Relaxed structures from a DFT study of Pt on Hf's site in HfS2 (P-3m1)

They can include metastable forms and reference structures, such as a clean host or a free molecule. Learned potentials proposed many of the starting structures, and made any amorphous part.

A periodic cell (Hf17PtS36), relaxed in r2SCAN+rVV10:
54
Lattice="10.8913 0 0 5.4457 9.4321 0 0 0 11.7602" pbc="T T T"
Pt 0.004 0.001 0.001
Hf 7.305 0.003 -0.001
Hf 5.442 3.135 0.004
Hf 9.09 3.139 0.002
Hf 3.657 6.307 0.002
Hf 9.045 9.422 0.001
S 10.887 1.998 1.399
S 3.623 2.088 1.426
S 7.266 2.097 1.43
S 5.451 5.24 1.432
S 9.08 5.242 1.431
S 12.715 5.238 1.428
S 7.17 8.423 1.399
S 10.897 8.394 1.424
S 14.62 8.436 1.41
S 1.817 1.05 4.448
S 9.075 1.05 4.448
S 3.636 4.19 4.449
S 7.257 4.188 4.449
S 10.893 4.187 4.437
S 9.073 7.339 4.44
S 12.713 7.338 4.438
S 5.448 1.056 4.451
S 5.447 7.334 4.451
Hf 0 0.001 5.88
Hf 3.631 0.002 5.88
Hf 7.263 0 5.879
Hf 1.817 3.144 5.879
Hf 5.445 3.146 5.891
Hf 9.077 3.144 5.879
Hf 3.632 6.287 5.881
Hf 7.261 6.285 5.88
Hf 10.894 6.287 5.869
S 3.627 2.095 7.323
S 7.265 2.093 7.321
S 10.892 2.099 7.31
S 5.445 5.245 7.324
S 9.082 5.242 7.309
S 12.703 5.242 7.31
S 7.263 8.382 7.309
S 10.892 8.378 7.308
S 14.521 8.382 7.311
S 5.45 1.039 10.34
S 3.629 4.198 10.335
S 7.266 4.194 10.329
S 10.894 4.196 10.326
S 9.079 7.333 10.327
S 12.721 7.343 10.329
S 1.728 0.998 10.354
S 9.174 1.009 10.36
S 5.459 7.438 10.366
Hf 12.689 3.126 11.759
Hf 7.263 6.293 11.757
Hf 10.909 6.299 11.757

A periodic cell (Hf17PtS36, charge +2), relaxed in r2SCAN+rVV10:
54
Lattice="10.8913 0 0 5.4457 9.4321 0 0 0 11.7602" pbc="T T T"
Hf 10.913 6.277 0.037
Hf 5.492 3.116 0.079
S 12.83 5.181 1.288
S 3.512 2.109 1.38
S 9.101 5.188 1.422
S 5.383 5.324 1.371
S 7.235 8.374 1.414
S 10.95 8.389 1.431
S 7.193 2.138 1.481
S 10.423 1.472 1.622
S 14.816 9.118 1.64
S 10.882 4.184 4.443
S 9.073 7.343 4.436
S 12.714 7.355 4.446
S 1.807 1.047 4.464
S 5.454 1.051 4.463
S 9.058 1.064 4.519
S 3.634 4.197 4.454
S 7.266 4.193 4.461
S 5.446 7.35 4.462
Hf 0.003 0.003 5.928
Hf 3.63 0.002 5.884
Hf 5.448 3.148 5.888
Hf 12.704 3.148 5.885
Hf 9.073 3.168 5.932
Hf 7.264 6.296 5.88
Hf 10.893 6.292 5.863
Hf 14.523 6.298 5.886
Hf 12.689 9.429 5.936
S 3.628 2.097 7.327
S 10.897 2.11 7.34
S 12.698 5.25 7.318
S 5.448 5.251 7.329
S 9.084 5.266 7.334
S 7.275 8.38 7.327
S 10.877 8.371 7.335
S 14.517 8.379 7.343
S 7.254 2.104 7.355
S 3.704 4.158 10.128
S 5.521 7.381 10.244
S 1.795 0.962 10.258
S 5.459 1.085 10.338
S 7.23 4.143 10.321
S 9.125 7.315 10.324
S 9.221 0.97 10.377
S 10.87 4.11 10.376
S 12.77 7.401 10.373
Hf 1.985 3.167 11.497
Hf 3.713 6.156 11.501
Hf 7.206 0.059 11.72
Hf 8.992 3.15 11.709
Hf 7.283 6.326 11.741
Pt 5.549 9.356 11.658
Hf 9.02 9.398 11.753

A periodic cell (Hf17PtS36, charge -2), relaxed in r2SCAN+rVV10:
54
Lattice="10.8913 0 0 5.4457 9.4321 0 0 0 11.7602" pbc="T T T"
Hf 10.926 6.3 0.048
Hf 9.013 9.418 0.005
Hf 9.167 3.123 0.165
Hf 12.636 3.101 0.164
S 7.161 8.371 1.344
S 5.469 5.254 1.359
S 9.035 5.339 1.397
S 12.797 5.325 1.397
S 10.91 8.4 1.415
S 14.638 8.37 1.367
S 3.67 2.065 1.458
S 7.259 2.068 1.459
S 10.901 2.405 1.716
S 5.457 1.057 4.445
S 3.63 4.184 4.447
S 7.282 4.182 4.445
S 5.459 7.345 4.432
S 9.088 7.341 4.432
S 12.717 7.338 4.436
S 1.829 1.05 4.452
S 9.084 1.053 4.456
S 10.897 4.185 4.451
Hf 0.009 0.001 5.876
Hf 7.267 0.001 5.875
Hf 1.817 3.146 5.891
Hf 5.456 3.148 5.889
Hf 9.093 3.149 5.896
Hf 3.649 6.285 5.862
Hf 7.262 6.281 5.855
Hf 10.899 6.286 5.864
Hf 9.09 9.43 5.876
S 3.64 2.091 7.316
S 7.267 2.09 7.319
S 10.9 2.088 7.321
S 5.461 5.249 7.302
S 9.077 5.249 7.307
S 12.726 5.248 7.305
S 7.272 8.378 7.295
S 10.9 8.375 7.308
S 14.528 8.38 7.3
S 5.465 7.004 10.018
S 5.459 1.017 10.346
S 9.122 7.349 10.293
S 12.713 7.36 10.297
S 1.701 1.008 10.429
S 9.207 1.04 10.41
S 3.573 4.091 10.36
S 7.34 4.088 10.352
S 10.909 4.171 10.394
Hf 3.739 6.333 11.601
Hf 7.204 6.321 11.584
Hf 5.453 3.132 11.705
Pt 5.447 9.359 11.737
Hf 7.39 0.009 11.755

A periodic cell (Hf17PtS36, charge -1, atomic moments summing to 0.8 μB), relaxed in r2SCAN+rVV10 with forces of up to 0.11 eV/Å left:
54
Lattice="10.8913 0 0 5.4457 9.4321 0 0 0 11.7602" pbc="T T T"
Pt 0.004 0 0.001
Hf 9.1 3.125 0.01
Hf 10.91 6.295 0.024
Hf 12.656 3.112 0.065
Hf 9.024 9.406 0.055
S 7.263 2.088 1.417
S 9.077 5.246 1.431
S 5.444 5.25 1.413
S 12.738 5.271 1.423
S 7.244 8.382 1.447
S 10.931 8.391 1.423
S 14.612 8.433 1.366
S 3.643 2.101 1.451
S 10.883 2.096 1.466
S 10.894 4.186 4.44
S 9.071 7.338 4.446
S 12.716 7.339 4.444
S 9.077 1.05 4.45
S 1.818 1.052 4.453
S 5.449 1.058 4.46
S 3.637 4.188 4.454
S 7.256 4.188 4.453
S 5.449 7.334 4.453
Hf 0.002 0.001 5.88
Hf 3.632 0.001 5.878
Hf 7.264 0.001 5.882
Hf 5.446 3.147 5.898
Hf 9.077 3.145 5.877
Hf 12.706 3.146 5.882
Hf 3.634 6.286 5.879
Hf 7.264 6.286 5.883
Hf 10.895 6.285 5.862
S 3.625 2.094 7.317
S 7.27 2.095 7.315
S 10.892 2.098 7.307
S 5.446 5.246 7.32
S 9.085 5.244 7.307
S 12.704 5.244 7.307
S 7.264 8.383 7.308
S 10.893 8.375 7.3
S 14.523 8.381 7.307
S 5.413 1.039 10.34
S 9.101 1.05 10.317
S 3.604 4.162 10.34
S 7.271 4.189 10.331
S 10.901 4.188 10.342
S 5.463 7.336 10.297
S 9.085 7.343 10.339
S 12.698 7.331 10.304
S 1.733 1 10.397
Hf 7.319 0.02 11.705
Hf 5.435 3.138 11.735
Hf 3.683 6.325 11.695
Hf 7.251 6.31 11.749

A periodic cell (Hf17PtS36, charge -2), relaxed in r2SCAN+rVV10 with forces of up to 0.17 eV/Å left:
54
Lattice="10.8913 0 0 5.4457 9.4321 0 0 0 11.7602" pbc="T T T"
Hf 9.092 3.057 0.009
Hf 10.848 6.269 0.042
Hf 7.198 6.354 0.01
Pt 16.311 9.403 0.007
Hf 14.488 6.352 0.144
Hf 12.726 9.38 0.149
S 10.9 1.984 1.363
S 3.6 2.079 1.382
S 12.647 5.143 1.42
S 9.044 5.215 1.427
S 7.174 8.445 1.374
S 10.77 8.381 1.425
S 7.238 2.111 1.474
S 5.449 5.224 1.47
S 14.329 8.281 1.649
S 10.909 4.182 4.446
S 9.084 7.342 4.441
S 12.729 7.347 4.447
S 1.823 1.054 4.451
S 5.47 1.057 4.45
S 9.082 1.051 4.454
S 3.647 4.193 4.462
S 7.269 4.191 4.453
S 5.453 7.338 4.453
Hf 0.005 0.001 5.882
Hf 3.641 0.012 5.866
Hf 1.823 3.143 5.896
Hf 5.46 3.147 5.902
Hf 9.082 3.144 5.884
Hf 3.638 6.291 5.893
Hf 7.269 6.291 5.886
Hf 10.901 6.29 5.855
Hf 12.719 9.427 5.899
S 3.645 2.087 7.317
S 7.274 2.095 7.332
S 10.894 2.096 7.323
S 5.456 5.247 7.33
S 9.089 5.243 7.314
S 12.702 5.238 7.312
S 7.275 8.386 7.311
S 10.888 8.377 7.307
S 14.533 8.385 7.327
S 1.945 1.126 10.145
S 7.254 4.19 10.349
S 10.844 4.189 10.313
S 9.052 7.303 10.307
S 5.52 1.03 10.355
S 9.12 0.955 10.41
S 3.65 4.268 10.355
S 12.698 7.336 10.399
S 5.392 7.405 10.398
Hf 3.557 0.039 11.632
Hf 1.815 3.072 11.635
Hf 5.445 3.147 11.735

A periodic cell (Hf17PtS36, charge -2), relaxed in r2SCAN+rVV10 with forces of up to 0.10 eV/Å left:
54
Lattice="10.8913 0 0 5.4457 9.4321 0 0 0 11.7602" pbc="T T T"
Hf 10.923 6.315 0.06
Pt 5.687 9.287 0.079
Hf 7.253 6.407 0.173
Hf 8.987 9.404 0.171
S 10.877 1.945 1.31
S 14.677 8.464 1.336
S 7.278 2.11 1.388
S 9.14 5.152 1.425
S 12.74 5.228 1.423
S 11.029 8.408 1.428
S 3.617 2.141 1.473
S 5.419 5.245 1.476
S 7.555 8.239 1.777
S 1.801 1.056 4.467
S 5.427 1.062 4.47
S 9.068 1.052 4.457
S 3.615 4.201 4.464
S 7.242 4.205 4.47
S 10.884 4.192 4.454
S 5.436 7.342 4.476
S 9.054 7.334 4.48
S 12.704 7.344 4.454
Hf 3.613 0.001 5.897
Hf 7.248 0.007 5.894
Hf 10.878 0.005 5.899
Hf 9.057 3.144 5.888
Hf 5.422 3.154 5.906
Hf 12.693 3.15 5.899
Hf 7.26 6.297 5.92
Hf 10.889 6.291 5.881
Hf 14.516 6.296 5.895
S 3.61 2.095 7.34
S 7.241 2.103 7.315
S 10.88 2.101 7.323
S 5.423 5.243 7.34
S 9.075 5.232 7.329
S 12.696 5.241 7.329
S 7.247 8.391 7.34
S 10.888 8.38 7.322
S 14.507 8.385 7.328
S 8.895 1.183 10.14
S 3.626 4.201 10.339
S 10.921 4.227 10.305
S 12.72 7.324 10.308
S 1.814 0.954 10.388
S 5.36 1.043 10.374
S 7.217 4.29 10.363
S 5.531 7.377 10.377
S 9.067 7.357 10.421
Hf 7.337 0.082 11.617
Hf 9.039 3.126 11.619
Hf 5.421 3.153 11.735
Hf 12.639 3.084 11.758
Hf 3.68 6.367 11.757

A periodic cell (Hf35PtS72), relaxed in r2SCAN+rVV10:
108
Lattice="10.8913 -6.2881 -5.8801 0 12.5762 -5.8801 10.8913 6.2881 5.8801" pbc="T T T"
S 10.893 -2.107 -7.312
S 9.081 1.042 -7.31
S 12.707 1.042 -7.31
S 7.266 4.192 -7.312
S 10.895 4.19 -7.305
S 14.522 4.193 -7.312
S 5.444 7.339 -7.311
S 9.078 7.336 -7.305
S 12.711 7.336 -7.305
S 16.344 7.339 -7.31
S 3.624 10.484 -7.313
S 7.257 10.48 -7.31
S 10.894 10.476 -7.312
S 14.531 10.48 -7.31
S 18.165 10.485 -7.313
Hf 9.095 -3.173 -5.878
Hf 7.27 -0.011 -5.88
Hf 10.894 -0.011 -5.878
Hf 5.449 3.143 -5.88
Hf 9.081 3.14 -5.876
Hf 12.708 3.14 -5.875
Hf 3.628 6.297 -5.88
Hf 7.262 6.29 -5.876
Hf 10.894 6.288 -5.874
Hf 14.527 6.29 -5.876
Hf 5.439 9.436 -5.879
Hf 9.075 9.432 -5.876
Hf 12.713 9.432 -5.876
Hf 16.351 9.437 -5.878
Hf 1.802 9.458 -5.88
Hf 3.597 12.574 -5.879
S 10.894 -4.3 -4.473
S 1.726 11.579 -4.473
S 20.063 11.581 -4.472
S 9.086 -1.069 -4.447
S 12.702 -1.069 -4.447
S 7.263 2.089 -4.449
S 10.894 2.089 -4.445
S 14.525 2.089 -4.449
S 5.443 5.242 -4.449
S 9.076 5.238 -4.445
S 12.712 5.238 -4.444
S 16.346 5.242 -4.449
S 3.619 8.399 -4.448
S 7.258 8.387 -4.446
S 10.894 8.386 -4.445
S 14.531 8.387 -4.446
S 18.171 8.4 -4.448
S 5.427 11.531 -4.448
S 9.073 11.531 -4.449
S 12.715 11.531 -4.449
S 16.363 11.532 -4.448
S 1.726 0.994 -1.407
S 5.426 1.043 -1.432
S 9.073 1.043 -1.43
S 12.715 1.042 -1.43
S 16.362 1.043 -1.431
S 20.063 0.995 -1.406
S 3.618 4.175 -1.432
S 7.257 4.187 -1.433
S 10.894 4.188 -1.435
S 14.531 4.187 -1.434
S 18.17 4.175 -1.432
S 5.442 7.332 -1.43
S 9.076 7.336 -1.435
S 12.712 7.336 -1.435
S 16.346 7.332 -1.43
S 7.263 10.485 -1.431
S 10.894 10.485 -1.434
S 14.526 10.485 -1.431
S 9.086 13.644 -1.432
S 12.703 13.642 -1.432
S 10.895 16.874 -1.406
Pt 0.003 -0.001 0
Hf 7.249 -0.001 0
Hf 10.894 -0.001 0.001
Hf 14.539 -0.001 0
Hf 18.192 0 0
Hf 1.8 3.114 0.001
Hf 5.438 3.137 -0.001
Hf 9.075 3.142 -0.004
Hf 12.713 3.142 -0.004
Hf 16.35 3.138 0
Hf 3.627 6.276 0
Hf 7.261 6.283 -0.003
Hf 10.894 6.287 -0.006
Hf 14.527 6.283 -0.003
Hf 5.449 9.431 0
Hf 9.08 9.434 -0.004
Hf 12.708 9.434 -0.004
Hf 7.27 12.586 0
Hf 10.895 12.585 -0.001
Hf 9.098 15.749 0
S 3.623 2.089 1.434
S 7.257 2.094 1.43
S 10.894 2.098 1.432
S 14.531 2.094 1.431
S 18.164 2.09 1.435
S 5.444 5.235 1.43
S 9.078 5.238 1.425
S 12.711 5.238 1.425
S 16.344 5.235 1.431
S 7.266 8.382 1.432
S 10.894 8.384 1.425
S 14.522 8.382 1.433
S 9.081 11.533 1.43
S 12.708 11.532 1.431
S 10.894 14.681 1.434

A periodic cell (Hf35PtS72, charge -2), relaxed in r2SCAN+rVV10:
108
Lattice="10.8913 -6.2881 -5.8801 0 12.5762 -5.8801 10.8913 6.2881 5.8801" pbc="T T T"
S 3.632 10.51 -7.355
S 18.162 10.511 -7.354
S 9.092 1.062 -7.326
S 12.701 1.061 -7.319
S 7.261 4.207 -7.316
S 10.894 4.208 -7.309
S 14.532 4.207 -7.316
S 5.443 7.341 -7.305
S 9.072 7.346 -7.293
S 12.722 7.348 -7.294
S 16.349 7.342 -7.305
S 7.253 10.477 -7.299
S 10.897 10.482 -7.283
S 14.54 10.476 -7.303
S 10.896 -2.102 -7.244
Hf 10.894 0.011 -5.857
Hf 5.45 3.147 -5.877
Hf 9.072 3.148 -5.886
Hf 12.718 3.153 -5.885
Hf 3.62 6.317 -5.856
Hf 7.247 6.299 -5.87
Hf 10.898 6.299 -5.876
Hf 14.546 6.3 -5.87
Hf 18.174 6.319 -5.857
Hf 5.395 9.446 -5.869
Hf 9.069 9.448 -5.857
Hf 12.726 9.449 -5.858
Hf 16.397 9.449 -5.868
Hf 3.475 12.574 -5.871
Hf 14.588 12.574 -5.879
Hf 18.32 12.577 -5.871
Hf 9.184 -3.183 -5.704
Hf 12.609 -3.185 -5.707
S 7.265 2.104 -4.458
S 14.527 2.104 -4.463
S 3.576 8.411 -4.489
S 18.215 8.412 -4.489
S 1.697 11.502 -4.497
S 5.405 11.532 -4.454
S 16.387 11.532 -4.453
S 20.089 11.5 -4.492
S 9.057 -0.953 -4.416
S 12.734 -0.952 -4.419
S 10.896 2.13 -4.446
S 5.452 5.233 -4.436
S 9.077 5.248 -4.449
S 16.342 5.232 -4.438
S 12.717 5.251 -4.446
S 7.245 8.395 -4.443
S 10.898 8.39 -4.436
S 14.547 8.394 -4.443
S 9.064 11.545 -4.447
S 12.728 11.545 -4.447
S 10.897 -3.815 -4.137
S 10.897 16.373 -1.772
S 9.058 13.535 -1.462
S 12.736 13.533 -1.462
S 5.398 1.041 -1.418
S 9.061 1.03 -1.435
S 12.732 1.031 -1.434
S 16.392 1.038 -1.42
S 3.574 4.162 -1.391
S 7.245 4.182 -1.438
S 10.895 4.187 -1.445
S 14.55 4.183 -1.436
S 18.218 4.165 -1.388
S 5.453 7.344 -1.443
S 9.08 7.328 -1.431
S 12.711 7.329 -1.436
S 16.339 7.344 -1.44
S 10.898 10.446 -1.432
S 7.267 10.473 -1.418
S 14.527 10.471 -1.417
S 1.671 1.033 -1.341
S 20.115 1.037 -1.345
Hf 9.19 15.783 -0.172
Hf 12.604 15.78 -0.174
Hf 7.207 0.001 0.002
Hf 10.897 0 -0.002
Hf 5.4 3.128 -0.008
Hf 9.068 3.126 -0.025
Hf 12.723 3.128 -0.024
Hf 16.394 3.124 -0.009
Hf 3.624 6.266 -0.027
Hf 7.251 6.278 -0.01
Hf 10.898 6.278 -0.003
Hf 14.536 6.281 -0.01
Hf 18.175 6.271 -0.027
Hf 5.453 9.434 0
Hf 9.075 9.429 0.008
Hf 12.719 9.425 0.008
Hf 10.896 12.574 -0.027
Pt 10.888 18.768 -0.01
S 7.255 2.101 1.424
S 10.896 2.093 1.398
S 14.537 2.099 1.422
S 5.443 5.238 1.423
S 9.073 5.228 1.412
S 12.719 5.227 1.415
S 16.35 5.24 1.416
S 7.262 8.369 1.437
S 10.896 8.367 1.432
S 14.532 8.37 1.439
S 9.091 11.521 1.439
S 12.701 11.517 1.439
S 10.896 14.685 1.36
S 3.632 2.073 1.477
S 18.163 2.072 1.48

A periodic cell (Hf35PtS72, charge -1, atomic moments summing to 0.8 μB), relaxed in r2SCAN+rVV10:
108
Lattice="10.8913 -6.2881 -5.8801 0 12.5762 -5.8801 10.8913 6.2881 5.8801" pbc="T T T"
S 10.894 -2.111 -7.281
S 9.084 1.048 -7.313
S 12.699 1.048 -7.314
S 7.262 4.2 -7.311
S 10.892 4.197 -7.305
S 14.521 4.201 -7.31
S 5.441 7.341 -7.305
S 9.074 7.34 -7.298
S 12.711 7.34 -7.296
S 16.342 7.341 -7.301
S 3.626 10.497 -7.33
S 7.251 10.478 -7.307
S 10.892 10.476 -7.301
S 14.532 10.478 -7.302
S 18.152 10.492 -7.333
Hf 10.892 -0.007 -5.866
Hf 5.447 3.144 -5.88
Hf 9.075 3.142 -5.879
Hf 12.711 3.141 -5.877
Hf 3.618 6.311 -5.869
Hf 7.254 6.295 -5.871
Hf 10.892 6.29 -5.873
Hf 14.53 6.294 -5.867
Hf 18.165 6.312 -5.865
Hf 5.417 9.443 -5.87
Hf 9.067 9.44 -5.868
Hf 12.716 9.438 -5.866
Hf 16.367 9.443 -5.865
Hf 3.541 12.574 -5.872
Hf 14.559 12.575 -5.876
Hf 9.136 -3.193 -5.803
Hf 12.647 -3.189 -5.794
S 7.261 2.092 -4.455
S 14.524 2.09 -4.455
S 3.593 8.405 -4.466
S 18.19 8.406 -4.464
S 1.723 11.556 -4.479
S 20.067 11.558 -4.492
S 9.072 -1.026 -4.433
S 12.713 -1.02 -4.431
S 10.892 2.101 -4.444
S 5.442 5.239 -4.445
S 9.073 5.24 -4.443
S 12.709 5.239 -4.442
S 16.342 5.238 -4.442
S 7.248 8.39 -4.442
S 10.89 8.389 -4.44
S 14.534 8.39 -4.438
S 5.423 11.531 -4.448
S 9.066 11.537 -4.45
S 12.716 11.537 -4.447
S 16.367 11.533 -4.448
S 10.893 -4.104 -4.319
S 10.89 16.681 -1.561
S 1.718 1.019 -1.388
S 5.417 1.044 -1.431
S 9.068 1.039 -1.432
S 12.717 1.039 -1.429
S 16.362 1.045 -1.43
S 20.062 1.02 -1.401
S 3.594 4.17 -1.416
S 7.251 4.187 -1.441
S 10.894 4.188 -1.439
S 14.536 4.186 -1.437
S 18.19 4.171 -1.413
S 5.442 7.338 -1.437
S 9.075 7.337 -1.438
S 12.711 7.336 -1.436
S 16.342 7.337 -1.434
S 7.26 10.486 -1.424
S 10.892 10.475 -1.435
S 14.523 10.484 -1.424
S 9.072 13.596 -1.448
S 12.712 13.601 -1.447
Hf 9.138 15.765 -0.085
Hf 12.647 15.769 -0.077
Pt 0.001 0 0.001
Hf 7.225 0.001 -0.003
Hf 10.892 0 0
Hf 18.244 0.002 -0.006
Hf 5.418 3.134 -0.015
Hf 9.068 3.138 -0.013
Hf 12.717 3.136 -0.011
Hf 16.367 3.133 -0.009
Hf 3.619 6.264 -0.015
Hf 7.254 6.283 -0.012
Hf 10.892 6.286 -0.007
Hf 14.53 6.281 -0.008
Hf 18.166 6.265 -0.01
Hf 5.446 9.432 0
Hf 9.073 9.435 -0.002
Hf 12.71 9.434 0
Hf 10.893 12.582 -0.014
S 7.252 2.098 1.423
S 10.892 2.099 1.421
S 14.533 2.098 1.428
S 5.442 5.235 1.421
S 9.073 5.236 1.416
S 12.71 5.236 1.419
S 16.343 5.235 1.426
S 7.262 8.376 1.431
S 10.892 8.379 1.425
S 14.522 8.377 1.432
S 9.085 11.527 1.435
S 12.701 11.528 1.434
S 10.89 14.686 1.402
S 3.632 2.085 1.454
S 18.157 2.08 1.452

A periodic cell (Hf35PtS72, charge -2), relaxed in r2SCAN+rVV10:
108
Lattice="10.8913 -6.2881 -5.8801 0 12.5762 -5.8801 10.8913 6.2881 5.8801" pbc="T T T"
S 10.844 -2.118 -7.377
S 3.585 10.457 -7.376
S 9.065 1.03 -7.32
S 12.682 1.032 -7.32
S 7.236 4.182 -7.296
S 10.862 4.17 -7.311
S 14.49 4.177 -7.33
S 5.419 7.342 -7.317
S 9.039 7.331 -7.31
S 12.671 7.321 -7.325
S 16.301 7.338 -7.335
S 7.232 10.476 -7.317
S 10.857 10.468 -7.33
S 14.499 10.455 -7.336
S 18.142 10.481 -7.252
Hf 10.88 -0.064 -5.884
Hf 14.483 -0.032 -5.873
Hf 9.044 3.114 -5.872
Hf 12.681 3.117 -5.887
Hf 7.217 6.284 -5.873
Hf 10.858 6.273 -5.894
Hf 14.499 6.275 -5.9
Hf 9.037 9.431 -5.885
Hf 12.678 9.426 -5.9
Hf 16.31 9.423 -5.866
Hf 5.382 9.461 -5.883
Hf 7.209 12.568 -5.873
Hf 19.932 9.539 -5.712
Hf 18.217 12.502 -5.715
S 10.947 -4.312 -4.533
S 9.076 -1.101 -4.471
S 12.69 -1.125 -4.509
S 7.234 2.063 -4.461
S 10.873 2.06 -4.459
S 14.506 2.093 -4.456
S 5.399 5.241 -4.463
S 9.046 5.227 -4.452
S 12.68 5.226 -4.464
S 16.308 5.231 -4.476
S 3.579 8.418 -4.473
S 7.218 8.392 -4.458
S 10.862 8.374 -4.462
S 14.476 8.363 -4.458
S 9.061 11.524 -4.456
S 12.679 11.515 -4.476
S 1.736 11.641 -4.534
S 5.369 11.559 -4.507
S 18.06 8.309 -4.427
S 16.221 11.494 -4.426
S 19.604 11.328 -4.128
S 2.131 1.233 -1.782
S 12.68 1.041 -1.456
S 5.516 1.065 -1.484
S 7.264 4.2 -1.454
S 10.878 4.189 -1.451
S 14.524 4.171 -1.456
S 3.674 4.253 -1.482
S 12.691 7.334 -1.458
S 7.237 10.47 -1.456
S 10.867 10.504 -1.454
S 20 0.918 -1.377
S 9.062 1.042 -1.435
S 16.368 1.004 -1.407
S 18.161 4.148 -1.437
S 5.43 7.336 -1.434
S 9.06 7.338 -1.45
S 16.34 7.319 -1.446
S 14.503 10.5 -1.448
S 9.049 13.685 -1.405
S 12.668 13.661 -1.44
S 10.788 16.866 -1.382
Hf 3.519 0.055 -0.2
Hf 1.802 3.023 -0.202
Hf 10.872 -0.009 -0.016
Hf 14.53 -0.011 -0.041
Hf 20.031 2.994 -0.015
Hf 5.429 3.139 -0.048
Hf 9.063 3.134 -0.015
Hf 12.703 3.134 -0.028
Hf 16.357 3.099 -0.029
Hf 18.165 6.227 -0.015
Hf 7.241 6.289 -0.014
Hf 10.879 6.288 -0.019
Hf 14.521 6.276 -0.038
Hf 5.425 9.429 -0.016
Hf 9.06 9.445 -0.025
Hf 12.692 9.448 -0.038
Hf 16.312 9.424 -0.014
Hf 7.253 12.597 -0.039
Hf 10.86 12.627 -0.027
Hf 14.469 12.625 -0.014
Hf 12.601 15.857 -0.018
S 3.594 2.08 1.336
S 7.24 2.105 1.419
S 10.883 2.093 1.415
S 14.506 2.082 1.403
S 5.438 5.225 1.418
S 9.067 5.239 1.411
S 12.698 5.232 1.399
S 16.322 5.22 1.405
S 7.249 8.386 1.417
S 10.876 8.389 1.4
S 14.497 8.376 1.387
S 9.054 11.532 1.406
S 12.676 11.532 1.408
S 18.159 2.1 1.462
S 10.892 14.686 1.463
Pt 10.867 6.275 5.863

A periodic cell (Hf35PtS72, charge -2), relaxed in r2SCAN+rVV10:
108
Lattice="10.8913 -6.2881 -5.8801 0 12.5762 -5.8801 10.8913 6.2881 5.8801" pbc="T T T"
S 10.925 -2.101 -7.383
S 18.184 10.471 -7.382
S 9.089 1.045 -7.321
S 12.714 1.045 -7.325
S 7.286 4.193 -7.337
S 10.914 4.185 -7.315
S 14.54 4.195 -7.295
S 9.102 7.333 -7.333
S 12.738 7.34 -7.315
S 5.469 7.352 -7.337
S 16.355 7.35 -7.327
S 3.631 10.492 -7.255
S 7.27 10.469 -7.337
S 10.916 10.477 -7.337
S 14.544 10.489 -7.322
Hf 7.286 -0.016 -5.876
Hf 10.899 -0.049 -5.896
Hf 9.094 3.136 -5.893
Hf 12.73 3.127 -5.875
Hf 7.269 6.293 -5.907
Hf 10.914 6.289 -5.9
Hf 14.56 6.297 -5.876
Hf 5.453 9.44 -5.862
Hf 9.089 9.439 -5.908
Hf 12.736 9.441 -5.892
Hf 16.393 9.468 -5.895
Pt 0.238 12.445 -5.854
Hf 1.818 9.573 -5.728
Hf 3.522 12.525 -5.732
S 10.866 -4.354 -4.59
S 20.106 11.645 -4.588
S 9.09 -1.117 -4.512
S 12.702 -1.095 -4.486
S 7.269 2.105 -4.464
S 10.899 2.071 -4.465
S 14.541 2.072 -4.465
S 5.468 5.242 -4.479
S 9.093 5.243 -4.471
S 12.727 5.241 -4.459
S 16.379 5.254 -4.466
S 7.301 8.373 -4.462
S 10.911 8.389 -4.47
S 14.558 8.405 -4.463
S 18.202 8.429 -4.486
S 9.097 11.524 -4.48
S 12.712 11.535 -4.463
S 16.41 11.567 -4.51
S 3.706 8.33 -4.427
S 5.541 11.507 -4.428
S 2.164 11.344 -4.11
S 19.682 1.222 -1.737
S 9.089 1.047 -1.459
S 16.263 1.078 -1.488
S 3.628 4.164 -1.453
S 7.256 4.184 -1.459
S 10.894 4.198 -1.453
S 14.512 4.212 -1.458
S 18.102 4.261 -1.487
S 9.081 7.345 -1.458
S 12.714 7.353 -1.454
S 10.908 10.51 -1.457
S 14.539 10.489 -1.458
S 9.11 13.658 -1.455
S 1.821 0.937 -1.427
S 5.413 1.017 -1.412
S 12.713 1.05 -1.441
S 5.44 7.334 -1.449
S 16.349 7.348 -1.439
S 7.273 10.506 -1.449
S 12.728 13.688 -1.409
S 11.004 16.83 -1.43
Hf 18.242 0.069 -0.195
Hf 19.961 3.05 -0.197
Hf 7.229 -0.002 -0.035
Hf 10.894 0 -0.024
Hf 14.559 0.004 0.003
Hf 1.754 3.017 -0.04
Hf 5.421 3.104 -0.034
Hf 9.068 3.138 -0.031
Hf 12.712 3.144 -0.022
Hf 16.345 3.152 -0.047
Hf 3.618 6.241 -0.024
Hf 7.253 6.284 -0.036
Hf 10.896 6.3 -0.024
Hf 14.532 6.303 -0.02
Hf 5.463 9.435 -0.013
Hf 9.086 9.458 -0.036
Hf 12.718 9.461 -0.03
Hf 16.348 9.45 -0.024
Hf 7.306 12.631 -0.024
Hf 10.923 12.638 -0.033
Hf 14.518 12.624 -0.034
Hf 9.169 15.853 -0.041
S 18.175 2.095 1.343
S 7.268 2.094 1.405
S 10.894 2.102 1.409
S 14.534 2.116 1.415
S 5.452 5.228 1.401
S 9.08 5.241 1.394
S 12.711 5.248 1.403
S 16.334 5.239 1.415
S 7.279 8.385 1.391
S 10.904 8.399 1.397
S 14.529 8.398 1.41
S 9.099 11.546 1.401
S 12.72 11.543 1.407
S 3.614 2.117 1.451
S 10.877 14.695 1.454
